Calculated properties

crystal	space group	case	method	remark	result	experiment
(001) PtSn4 surface	Ccce	thickness t = 13.1 Å	PBE	-	surface energy γ 0.59 J/m²	-
4H-Ag	P63/mmc	(0001) surface, 7.0 Å film	PET-OMat-S (machine-learned potential)	-	surface energy γ 0.72 J/m²	Ag (Fm-3m): mean surface energy 1.14 J/m² (crystal-vapour)
(11-20) CuPt-ordered In2PAs surface	R3m	thickness t = 8.4 Å	PBEsol	-	mean nearest-neighbor separation 2.547 Å; slab thickness d between the centres of the outermost atoms 7.079 Å; shortest interatomic distance 2.518 Å	-
(110) c-BP surface	-	thickness t = 6.4 Å	PBEsol	-	electron affinity (EA) 5.22 eV	-
InAlAsSb	Pm	-	PET-OMat-S+D3(BJ) (machine-learned potential)	-	volume per atom 28.6 A^3/atom	-
(11-20) GaAl4As3Sb2 surface	R3m	thickness t = 8.4 Å	LDA	-	electron affinity (EA) 4.23 eV	-
A-type La2O3	-	(0001) biaxial strain, ε∥ = +1%	HSE06	-	calculated max. energy gap near EF 5.201 eV; calculated E_gap (HOMO-LUMO) 5.201 eV	unstrained La2O3 (P-3m1): band gap 6.0 eV (indirect, approximate)
Mg2Zn5O7	R3m	Y_Mg defect (site 2 of 2), 1 of 6 replaced	PBE	-	energy of substitution -0.56 eV	-
TiNbGeSi3	C2	(100) surface, 6.3 Å film	r2SCAN	-	vacuum work function 4.31 eV	-
rock-salt TaC	Fm-3m	-	optB88-vdW	-	volume per atom 11.3 A^3/atom	volume 11.04 Å³/atom (diffraction)
(100) TiPtSiGe surface	Pmn2_1	thickness t = 7.2 Å	PET-OMAD-S (machine-learned potential)	-	surface energy γ 1.61 J/m²	-
ZrSiC2	R3m	N_C defect (next to 1 Si), (0001) biaxial strain ε∥ = +3.6% (ordered-cell indexing), 1 of 14 sublattice sites	PBEsol	doubtful: the moment doesn't fit the electron count, so bands are partly filled on this k-mesh	net magnetic moment of the simulation cell (spin only) 0.555 Bohr magnetons; largest local spin magnetic moment μ_spin 0.031 Bohr magnetons	-
La2Ru6SiGe3	P-6m2	-	PET-OMAD-S (machine-learned potential)	-	volume per atom 17.0 A^3/atom	-
WS2	P63/mmc	P substituting for S, 1 in 16	PET-OMat-S+D3(BJ) (machine-learned potential)	-	energy of substitution 1.51 eV	-
Na3AgIn2	Fd-3m	Pb substituting for In, 1 in 8	AM05	-	density of states within about 0.4 eV of the Fermi energy 0.346 states/eV per atom	-
TiMoS4	P-6m2	Nb_Ti defect, 1 of 4 replaced	optB88-vdW	-	density of states within about 0.4 eV of the Fermi energy 0.297 states/eV per atom	-
AlAs	-	thin (10-10)-oriented layer, thickness ≈ 14 Å, P substituted for the outermost As	r²SCAN+rVV10	-	ionization potential 5.73 eV	-
ZrSnS3Se	P3m1	Se_Sn⁰ defect, vs. pure elements, 24 atoms/cell	r²SCAN+D3(BJ)	-	defect formation enthalpy ΔHf 2.21 eV	-
(100) Ag4TiS4 surface	I-42m	thickness t = 8.8 Å	PET-MAD-S 1.6 (machine-learned potential)	-	surface energy γ 0.56 J/m²	-
(110) B2 RuTi surface	-	thickness t = 4.3 Å	PET-OMAD-S (machine-learned potential)	-	surface energy γ 2.42 J/m²	-
Rh	Fm-3m	-	PBEsol	-	a 3.779 Å; mass density 12.66 g/cm3; mean nearest-neighbor separation 2.672 Å; shortest interatomic distance 2.672 Å	a = 3.803 Å (296 K, X-ray diffraction), density 12.4 g/cm³ (fcc, 293 K)
ZrSnSi2O8	P1	-	PBEsol	-	electron band mass 1.42 m_e	-
AgBiTeCl2	Cmcm	-	SevenNet-l3i5+D3(BJ) (machine-learned potential)	-	enthalpy of formation -0.57 eV/atom	-
ZrAg5Sn2	Pmm2	Bi_Sn defect (site 1 of 2), 1 of 8 replaced	r2SCAN	-	energy of substitution 0.48 eV	-